Simulation summary

Q: What does r2SCAN0 give for C14H10N4O4 [P-1] (-2.4% uniaxial strain along [100], other dimensions held)?
A: The calculated smallest direct gap is 5.174 eV.

Q: What does DD-PBE0 give for MgGeAs2 [I-42d] (at 0.5 GPa)?
A: The calculated smallest direct gap is 1.233 eV.

Task: estimate the TASK result for H2CdF4 [C2/m, no. 12] (P = 2.5 GPa).
Answer: calculated smallest direct gap 7.302 eV

Task: estimate the mBJ result for KSeO2F [P21/m, no. 11].
Answer: calculated smallest direct gap 4.517 eV

Task: estimate the HSE06@PBE result for AlPO4 [P6422, no. 181] (+1% biaxial strain parallel to (0001)).
Answer: calculated smallest direct gap 7.472 eV

Q: What does DFT-LDA give for Ca4Mg2As2BiSb [Cm, no. 8] (uniaxially strained by -0.5% along [001])?
A: The calculated smallest direct gap is 1.005 eV.

Q: What does r2SCAN meta-GGA give for MgScAlTe4 [I-4, no. 82]?
A: The calculated smallest direct gap is 1.991 eV.

Task: estimate the r2SCAN meta-GGA result for rhombohedral Lu6MoO12.
Answer: calculated smallest direct gap 2.277 eV

Task: estimate the HSE06 hybrid DFT result for Zn3SnHg2S6 [P1, no. 1] (uniaxially strained by -3.6% along [100]).
Answer: calculated smallest direct gap 1.865 eV, energy relative to the unstrained cell 4.267 meV/atom and uniaxial stress, positive in tension -1.549 GPa

Q: What does AM05 give for Zn3Al2S5Se [R3, no. 146]?
A: The calculated smallest direct gap is 2.483 eV.

Q: What does HSE06@PBE give for LaSn2BiO6 [R-3, no. 148] (uniaxially strained by +1% along [11-20])?
A: The calculated smallest direct gap is 2.383 eV.

Q: What does GW (G0W0@HSE06) give for B-Ta2O5 [C2/c] (+1% biaxial strain in the (100) plane)?
A: The calculated smallest direct gap is 5.233 eV.
In experiments on unstrained Ta2O5 (Amm2), the band gap is 4.0 eV (powder, diffuse reflectance).